Simulation summary

formula & symmetry & case & theory & remark & result & lab value \\
\hline
SnSi$_{5}$C$_{6}$ & Cm, monoclinic & neutral vacant C site (site 3 of 6), 36-atom simulation cell, with respect to the elemental phases & revPBE & doubtful: it includes the strain energy of another functional's geometry & defect formation energy 4.08 eV & - \\
Co$_{2}$Al$_{5}$ & P6$_{3}$/mmc, hexagonal & - & AM05 & - & density of states within about 0.4 eV of the Fermi level 0.278 states/eV per atom & - \\
ordered Si$_{2.5}$Ge$_{0.5}$C$_{2}$ & Cm, monoclinic & - & PBE & - & density of states within about 0.4 eV of the Fermi level 0.098 states/eV per atom & - \\
CsNiCl3-type CsCdBr$_{3}$ & - & Sb incorporated on the Cd sublattice, 1/6 substitution & PBE+D3(BJ) & doubtful: it includes the strain energy of another functional's geometry & substitution energy 2.64 eV & - \\
Hf2Zr2C3N & R-3m & - & MS2 & - & density of states within about 0.4 eV of the Fermi level 0.141 states/eV per atom & - \\
Al$_{3}$InPAs$_{3}$ & Amm2, orthorhombic & - & PBEsol & - & transverse speed of sound in a polycrystal 3.045 km/s; elastic Debye temperature 352.7 K & - \\
Hf3Ta3BC5 & P1 & O substituting for C (site 1 of 5), 1 in 15 & PBEsol & - & lattice constant a 3.209 Å; lattice constant b 6.431 Å; lattice constant c 7.175 Å; mean distance from the doped site to its 6 nearest neighbours 2.335 Å; change in volume per atom 0.093 % & - \\
CdSnAs$_{2}$ (11-20) surface & R-3m, rhombohedral & 8.0 Å thin film & optB88-vdW & - & density of states within about 0.2 eV of the Fermi level 0.553 states/eV per atom & - \\
Mg$_{3}$La$_{3}$TlGa$_{2}$ & P3, trigonal & neutral vacant Ga site (next to 3 La and 6 Mg), 27-atom simulation cell, with respect to the elemental phases & PET-OMat-S (machine-learned potential) & - & defect formation energy 2.03 eV & - \\
GeSi$_{3}$C$_{3}$Sn & P3m1, trigonal & neutral vacant C site (next to 3 Si and 1 Sn), 32-atom simulation cell, with respect to the elemental phases & PBE & doubtful & defect formation energy 1.16 eV & - \\
K2PtC2 & P-3m1 & - & r2SCAN & - & lattice constant a 5.134 Å; lattice constant c 5.198 Å; density 4.161 g/cm³; mean distance to the nearest neighbour 2.103 Å; shortest distance between two atoms 1.267 Å & a = 5.123 Å (298 K, neutron powder diffraction) \\
PtNiGe$_{2}$ (010) surface & P2$_{1}$/m, monoclinic & 7.3 Å thin film & LDA & doubtful: it includes the strain energy of another functional's geometry & surface energy 1.76 J/m² & - \\
vacancy-ordered double perovskite Cs$_{2}$SnCl$_{6}$ (111) surface & - & 18.6 Å thin film & r2SCAN & - & computed smallest direct gap 3.296 eV & bulk Cs2SnCl6 (cubic vacancy-ordered double perovskite, Fm-3m): optical gap 3.97 eV (powder, UV-visible reflectance/absorption) \\
CsI$_{3}$ (010) surface & Pnma, orthorhombic & 6.8 Å thin film & PBEsol & - & mean distance to the nearest neighbour 3.141 Å; distance between the film's outermost nuclei 3.752 Å; shortest distance between two atoms 2.896 Å & - \\
CuPt-ordered Ga$_{0.5}$Al$_{0.5}$As (11-20) surface & - & 4.0 Å thin film & PBEsol & - & ionization potential 5.46 eV & - \\
Rb$_{2}$SeBr$_{3}$Cl$_{3}$ & R-3m, rhombohedral & - & r²SCAN+D3(BJ) & doubtful & hole mass (harmonic mean over directions) 1.421 m_e & - \\